Within hybrid DFT (HSE06), Sc2V3Rh in R-3m is found to have a min. optical phonon freq. at Γ (imag. as negative) of 44.24 cm-1. the copper tin oxide CuSnO₂ in Imma, No. 74 was studied in DFT (LDA) (remark: not the ground state; doubtful: it includes the strain energy of another functional's geometry), where its formation energy from the elements equals -0.96 eV/atom. the tungsten manganese aluminum boride WMn₂AlB₄ in Pmmm, No. 47 (same cell size and shape as CrMn₂AlB₄) was studied in rSCAN, where its DOS near E_F (about ±0.2 eV) equals 0.296 states/eV per atom, its degree of spin polarisation around E_F equals 7.50 % and its largest on-site spin moment equals 1.605 μB. HgMgSeTe in Pmn2₁, No. 31 was studied in DFT (r2SCAN), where its m_h* (harmonic average over directions) equals 0.431 mₑ. Within PBEsol+DMFT, the iron nickel arsenide Fe₂Ni₉As in P4/mmm, No. 123 is found to have a maximum PM-phase persistent d-shell moment of 2.548 μB and a max. instantaneous d moment of 2.763 μB. Within GW (G₀W₀@r2SCAN), C₂BrNO in P-1, No. 2 (same cell size and shape as C₂ClNO) is found to have a calculated band gap E_g of 5.75 eV. Within BEEF-vdW, TaW2Pt in Fm-3m (remark: without LO-TO splitting) is found to have an ω_max(Γ) of 175 cm-1. RbCd2Zn2As3 in P-4m2 was studied in AM05, where its cell volume per atom equals 24.4 Å³/atom. Within HSE06+D3, C16H10HgN4S4 in C2 (at 1 GPa) is found to have a calculated band gap E_g of 3.43 eV. Within DFT-PBEsol, the zirconium titanium vanadium nitride ZrTiVN₃ in P3m1, No. 156 ((0001) in-plane biaxial strain of +2.4%) is found to have a cell volume per atom of 10.1 Å³/atom. the zinc vanadium manganese oxide Zn₂V₃MnO₈ in R-3m, No. 166 was studied in DFT (r2SCAN) (remark: doubtful: it includes the strain energy of another functional's geometry), where its formation energy from the elements equals -2.24 eV/atom. Within r2SCAN+D3(BJ), the tin scandium telluride SnSc₆Te₁₀ in R-3m, No. 166 ((0001) in-plane biaxial strain of -1.5%) is found to have a cell volume per atom of 29.6 Å³/atom. Within RPA@r2SCAN, AgPdSn intermetallic in F-43m, No. 216 is found to have a formation energy from the elements of -0.19 eV/atom. the lanthanum indium germanide La₆InGe₂ in P-62m, No. 189 was studied in DFT (r2SCAN), where its calculated density equals 6.512 g/cm³, its mean NN distance equals 3.167 Å, its length of lattice vector a equals 8.399 Å, its unit-cell edge length c equals 4.564 Å and its average distance from the Ge site to its 9 nearest neighbors equals 3.269 Å. Within TASK, the thallium mercury tin sulfide Tl₂HgSnS₄ in C2, No. 5 is found to have an effective mass of electrons of 0.54 mₑ. Within PBEsol+DMFT, Li₂RhGa intermetallic in F-43m, No. 216 ((001) in-plane biaxial strain of -2.4%) is found to have a maximum PM-phase persistent d-shell moment of 0.016 μB, a max. instantaneous d moment of 1.083 μB and a quasiparticle mass renormalization of 1.054. Within r2SCAN+D3(BJ), C₄H₆AuF₆N₂P in Pa-3, No. 205 (remark: doubtful) is found to have an effective mass of electrons of 1.90 mₑ. In₃Al₄As₄Sb₃ in R3m, No. 160 was studied in hybrid DFT (HSE06), where its calculated E_g (direct) equals 0.367 eV. Within PET-OMat-S (machine-learned potential), the lanthanum indium selenide La₅InSe₄ in I4/m, No. 87 (ε_[110] = +1%, uniaxial) is found to have a cell volume per atom of 30.0 Å³/atom. Within vdW-DF2, Ta7Ru in I4/mmm is found to have a cell volume per atom of 18.6 Å³/atom. Within DFT (r2SCAN), the silver manganese gallium selenide AgMn₂GaSe₄ in I-42m, No. 121 (remark: not the ground state) is found to have a calculated density of 4.970 g/cm³, a mean NN distance of 2.481 Å, a length of lattice vector a of 5.970 Å, a unit-cell edge length c of 11.31 Å and an average distance from the Mn site to its 4 nearest neighbors of 2.547 Å. Within rSCAN, the strontium lanthanum manganese oxide Sr₂LaMn₂O₇ in I4mm, No. 107 (non-spin-polarized) is found to have a DOS near E_F (about ±0.4 eV) of 0.807 states/eV per atom. Within r2SCAN+D4, Cd₃SbCl₃ in Pm, No. 6 is found to have a calculated E_g (direct) of 1.005 eV. ErZrBi intermetallic in P4/nmm, No. 129 (at a pressure of 4.5 GPa) was studied in hybrid DFT (HSE06), where its net magnetization equals 0.77 μB/atom. Within MACE-MPA-0 (machine-learned potential), Ir₃Co₄Ni intermetallic in P4mm, No. 99 is found to have an elastic stiffness constant C44 of 159.3 GPa, a Hill-averaged Poisson ratio of 0.284, a longitudinal acoustic velocity (polycrystalline average) of 5.413 km s⁻¹, an isotropic aggregate V_S of 2.971 km s⁻¹ and a Debye temperature from elastic constants of 425.5 K. Within SevenNet-0 (machine-learned potential), MnPd₂Al₄ intermetallic in R-3m, No. 166 is found to have a formation energy from the elements of -0.62 eV/atom. CO₂ in Pbcn, No. 60 was studied in DFT (LDA), where its m_h* (harmonic average over directions) equals 2.411 mₑ. AuCu I (ε_[110] = +1.6%, uniaxial) was studied in HSEsol, where its calculated band gap E_g equals 0.00 eV. Within DFT (LDA), Mg2In3MnS8 in R-3m (remark: doubtful) is found to have a cell volume per atom of 20.5 Å³/atom. Within hybrid DFT (HSE06), H₂CdF₄ in C2/m, No. 12 (at a pressure of 5 GPa) is found to have a calculated band gap E_g of 7.03 eV. CrRh₆Pt intermetallic in P4/mmm, No. 123 was studied in DFT-PBEsol, where its length of lattice vector a equals 3.773 Å, its unit-cell edge length c equals 7.553 Å, its calculated density equals 13.35 g/cm³ and its mean NN distance equals 2.631 Å. In experiments on YSe (Fm-3m), a = 5.701 Å (powder X-ray diffraction). Within DFT (r2SCAN), rock-salt YSe in Fm-3m, No. 225 is found to have a calculated density of 5.840 g/cm³, a mean NN distance of 2.879 Å, a length of lattice vector a of 5.758 Å and an average distance from the Se site to its 6 nearest neighbors of 2.879 Å.